Simulation summary

orthorhombic ordered Ge0.375Si0.625 (#38) | LDA | volume 20.3 Å³/atom
orthorhombic cadmium magnesium oxide Cd3Mg4O7 (#44) | PBEsol | volume 13.6 Å³/atom
orthorhombic Pt2GeNi (#31) | PET-OMat-S (machine-learned potential) | volume 15.2 Å³/atom
WO3 (Pm-3m) | PBE | volume 14.1 Å³/atom [measured: WO3 (P21/c): volume = 13.24 Å³/atom (diffraction)]
trigonal Si3Ge2Sn (#156), (10-10) in-plane biaxial strain of -1.2% | PBE | volume 23.9 Å³/atom
Fe (Fm-3m) | MACE-MPA-0 (machine-learned potential) | volume 10.3 Å³/atom [measured: volume = 11.58 Å³/atom (diffraction)]
monoclinic Al7As3Sb4 (#8) | PBEsol | volume 26.3 Å³/atom
monoclinic Cd2ZnS2Se (#8) | Stillinger-Weber (force field) | volume 24.0 Å³/atom
LaPd2 (P6/mmm), +1% biaxial strain in the (0001) plane | PBE | volume 22.9 Å³/atom
monoclinic titanium molybdenum silicide Ti3MoSi4 (#6), [010] axis strained uniaxially by +2% | PBE | volume 14.8 Å³/atom
trigonal titanium tantalum niobium carbide Ti3Ta2Nb3C4 (#156), (0001) in-plane biaxial strain of +3.6% | PET-OMAD-S (machine-learned potential) | volume 14.1 Å³/atom
WC-type molybdenum phosphide, (10-10) in-plane biaxial strain of +1% | vdW-DF-cx | volume 14.4 Å³/atom [measured: unstrained MoP (P-6m2): volume = 14.35 Å³/atom (diffraction)]
tetragonal ordered CdS0.5Se0.5 (#115) | MACE-MPA-0 (machine-learned potential) | volume 28.2 Å³/atom
A15 Nb3Au | PBEsol | volume 17.3 Å³/atom [measured: volume = 17.66 Å³/atom (diffraction)]
Co3Ag3Sn2 (R3m), spins ferromagnetic | PBE | volume 16.7 Å³/atom
wurtzite GaAs (P63mc), -1.5% uniaxial strain along [11-20] | GFN1-xTB (tight binding) | volume 23.9 Å³/atom [measured: unstrained GaAs (F-43m): volume = 22.59 Å³/atom (diffraction)]
monoclinic ordered GeS0.375Se0.625 (#10) | PET-OMAD-S (machine-learned potential) | volume 20.6 Å³/atom
orthorhombic ordered Hf1.5Zr0.5N (#38), [001] axis strained uniaxially by +1.2% | PET-MAD-S 1.6 (machine-learned potential) | volume 15.6 Å³/atom
BAl3N4 (Cm) | PBEsol | volume 9.3 Å³/atom
GeWO5 (Pmma) | PBE | volume 11.1 Å³/atom
ZnSnPAs (Pmm2), -1% uniaxial strain along [010] | rev-vdW-DF2 | volume 24.7 Å³/atom
tetragonal Ru2PtNi intermetallic (#123) | PBEsol | volume 13.1 Å³/atom
ZrW2HfSi4 (Pmm2), at 4 GPa | PBE | volume 16.1 Å³/atom
LaLuO3 (P21/m), -1% biaxial strain in the (001) plane | MACE-MPA-0 (machine-learned potential) | volume 14.5 Å³/atom